DFT results

With B3LYP, we obtain for Co2ZnO4 in No. 227 (remark: the highest polar mode's) a TO phonon wavenumber at the Brillouin zone centre of 661 cm⁻¹.

With PBE0, we obtain for C14 Mn2Sc an average volume per atom of 19.2 A^3/atom.

Calculations on OsO4 in No. 15 with r²SCAN+rVV10 yield an energy required to separate the solid into free neutral atoms of 5.02 eV atom⁻¹.

With vdW-DF2, we obtain for Ba2GaSe4 in P21/c a ΔH_f of -1.50 eV atom⁻¹.

Experimentally, Re2P (Pnma) has a bulk modulus of 304 GPa (powder). With rVV10, we obtain for Re2P in Pnma a K_0 of 278 GPa.

Calculations on perovskite ScNdO3 with r²SCAN+D3 yield a ΔH_f of -3.84 eV atom⁻¹.

Calculations on AlTi2C MAX phase in No. 194 with HSE06+D3 yield a second-order elastic constant C33 of 340 GPa, a second-order elastic constant C44 of 143 GPa and a second-order elastic constant C66 of 149 GPa.

In experiments on CoP (Pnma), a = 5.08, b = 3.28, c = 5.59 Å (powder X-ray diffraction, on the paper's own axes). Calculations on CoP in No. 62 with LAK yield a cell length a of 5.080 Å, a unit-cell parameter b of 3.273 Å and a unit-cell edge length c of 5.613 Å.

In the lab, ScN (Fm-3m) shows a formation enthalpy of -284.5 kJ/mol (single crystal, 298 K). Calculations on rock salt ScN with vdW-DF2 yield a ΔH_f of -2.02 eV atom⁻¹.

In experiments on Ni3B (Pnma), the formation enthalpy is -88.9 kJ/mol (orthorhombic, 298 K). Calculations on Ni3B in No. 62 with rVV10 yield a ΔH_f of -0.21 eV atom⁻¹.

With PBE+U, we obtain for Mo3K2O10 in No. 15 a ΔH_f of -2.10 eV atom⁻¹.

In experiments on SbAs (R-3m), the volume is 25.35 Å³/atom (diffraction). With r2SCAN meta-GGA, we obtain for SbAs in No. 160 an average volume per atom of 26.7 A^3/atom.

With vdW-DF2, we obtain for YK3F6 in No. 14 (remark: without LO-TO splitting) a top zone-centre optical mode of 441 cm⁻¹.

With HSEsol, we obtain for wolframite-type MoMgO4 an ε_∞ of 4.24.

When PdTi (Pmma) is measured, a = 4.55 Å (powder, X-ray diffraction, on the paper's own axes). Calculations on B19 PdTi in No. 51 with r²SCAN+D4 yield a cell length a of 4.495 Å, a unit-cell parameter b of 2.833 Å and a unit-cell edge length c of 4.846 Å.

In experiments on Na2S2 (P63/mmc), a = 4.494, c = 10.228 Å (X-ray rotation and powder photographs). Calculations on β-Na2S2 with DFT (PBEsol) yield a cell length a of 4.463 Å and a unit-cell edge length c of 10.076 Å.